rhombohedral Ni₅O₈ (space group R3̄m) / r2SCAN+U / enthalpy of formation -0.90 eV atom⁻¹
cubic antiperovskite manganese copper nitride, (310) facet / r2SCAN meta-GGA / surface energy per unit area 1.74 J m⁻²
LaAg2Zn3 (space group P6/mmm), (10-11) surface / r2SCAN meta-GGA / surface energy per unit area 1.14 J m⁻²
Hf2Ge (space group I4/mcm) / r2SCAN meta-GGA / resistivity–MFP product 19.1 10⁻¹⁶ Ω m² / ρλ along the best axis 11.0 10⁻¹⁶ Ω m² / resistivity–mean free path product along the least favorable axis 30.2 10⁻¹⁶ Ω m² / transport spin polarisation Pt (negative for minority spin) 0.00 %
tetragonal cobalt(II) antimonate (space group P4₂/mnm) / r2SCAN+U / mean atomic volume 11.3 Å3/atom; vs lab value: volume = 11.14 Å³/atom (diffraction)
monoclinic Li₂Se₃Sn (space group Cc) / HSE06 hybrid DFT / HSE06 lattice thermal conductivity in the a direction at 300 K from the phonon BTE 2.92 W/m-K / phononic thermal conductivity κph parallel to the crystallographic b axis at 300 K from the BTE at the HSE06 level 2.63 W/m-K / κL along c at 300 K (HSE06, phonon BTE) 4.06 W/m-K / thermal-conductivity-weighted median phonon mean free path at 300 K from HSE06 BTE calculations 62.8 nm / average isotopically pure lattice thermal conductivity at 300 K (BTE, HSE06) 3.14 W/m-K / relative contribution of four-phonon processes to the scattering of heat-carrying modes at 300 K, from the Boltzmann transport equation with HSE06 14.3 %
rhombohedral CaCu₄P₂ (space group R3̄m) / r2SCAN meta-GGA / density ρ 5.74 g cm⁻³ / energy relative to competing phases 38 meV/atom / cohesive energy 3.97 eV atom⁻¹ / DOS at EF 0.19 per eV per atom
Zr5Te6 (space group P-3m1) / Meep, on r2SCAN / wire grid polarizer contrast ratio at 365 nm 18.4 dB / optical transmission through the wire-grid polarizer (WGP) at 365 nm 68 %
rhombohedral B₆O₁₈SnSr₇ (space group R3̄) / Boltzmann equation in r2SCAN / fraction of the phonon thermal conductivity carried by interband tunneling at 300 K (r2SCAN BTE) 37.59 % / κL anisotropy (max/min) at 300 K from the r²SCAN phonon BTE 1.16 / smallest eigenvalue of the κL tensor at 300 K (r2SCAN-BTE) 1.11 W/m-K / r2SCAN average phonon linewidth-to-frequency ratio at 300 K 4.4 % / average κL at 300 K (BTE, r2SCAN) 1.17 W/m-K
CaRh2 (space group Fd-3m) / DFT (PBEsol) / bulk modulus B0 142 GPa
YAuZn11 (space group C2/m) / anisotropic Eliashberg theory in r2SCAN / Tc within anisotropic Migdal-Eliashberg theory at the r2SCAN level 0.4 K
Cu2ZnSiSe2S2 (space group Pmn21), (110) surface / r2SCAN meta-GGA / VBM depth below vacuum 5.03 eV